First-principles data

Q: What does r2SCAN give for Mn₃PdN antiperovskite (remark: not the ground state)?
A: The electronic DOS in a window of about ±0.2 eV centered on the Fermi energy is 0.629 states/eV per atom, the spin polarisation in the vicinity of the Fermi level is -67.05 % and the largest on-site spin moment is 3.706 Bohr magnetons.

Q: What does PBE give for Al2 Cu1 Ni1 (P4/mmm, #123) (-1.5% biaxial strain in the (110) plane)?
A: The a-axis length is 2.907 Å, the lattice parameter c is 5.886 Å, the volumetric mass density is 5.886 g/cm3, the mean NN distance is 2.487 Å, the min. Cu–1NN distance is 2.546 Å and the longest Cu–neighbour distance in the first coordination sphere is 2.943 Å.

Q: What does LDA give for Bi1 Cu1 In1 (I4mm, #107) (remark: doubtful: it includes the strain energy of another functional's geometry)?
A: The E_form is 0.20 eV/atom.

Q: What does PBEsol give for Ag3 Eu1 (Fm3̄m, #225)?
A: The magnetic moment is 1.73 μB/atom.

Q: What does GFN1-xTB (tight binding) give for ordered Al₀.₅Ga₀.₅As (P4̄m2, #115)?
A: The cell volume per atom is 22.8 A^3/atom.

Task: estimate the PET-OMat-S (machine-learned potential) result for Pb2SeTe (P-4m2).
Answer: cell volume per atom 44.9 A^3/atom

In experiments on Bi (R-3m), the volume is 34.99 Å³/atom (4 K, diffraction).
Q: What does PET-MAD-S 1.6 (machine-learned potential) give for simple cubic Bi (Pm3̄m, #221)?
A: The cell volume per atom is 34.5 A^3/atom.

Task: estimate the PBEsol result for a sheet of WS2 (-0.5% biaxial strain in its plane).
Answer: E_vac − E_VBM 5.68 eV

Q: What does MACE-MPA-0 (machine-learned potential) give for Cd1 Cu1 O6 Sn2 (R3, #146) (at 10 GPa)?
A: The cell volume per atom is 11.8 A^3/atom.

Task: estimate the r2SCAN result for Nb1 O8 Ti3 (Pmm2, #25).
Answer: E_form -3.14 eV/atom

Q: What does PBE give for PdNiGe2 (Pmn21) (+3% uniaxial strain along [010])?
A: The electronic DOS in a window of about ±0.2 eV centered on the Fermi energy is 0.290 states/eV per atom.

As measured, Al1 Sb1 (F-43m) has a static permittivity of 12.04.
Task: estimate the PBEsol result for Al1 Sb1 (F4̄3m, #216).
Answer: static relative permittivity 13.2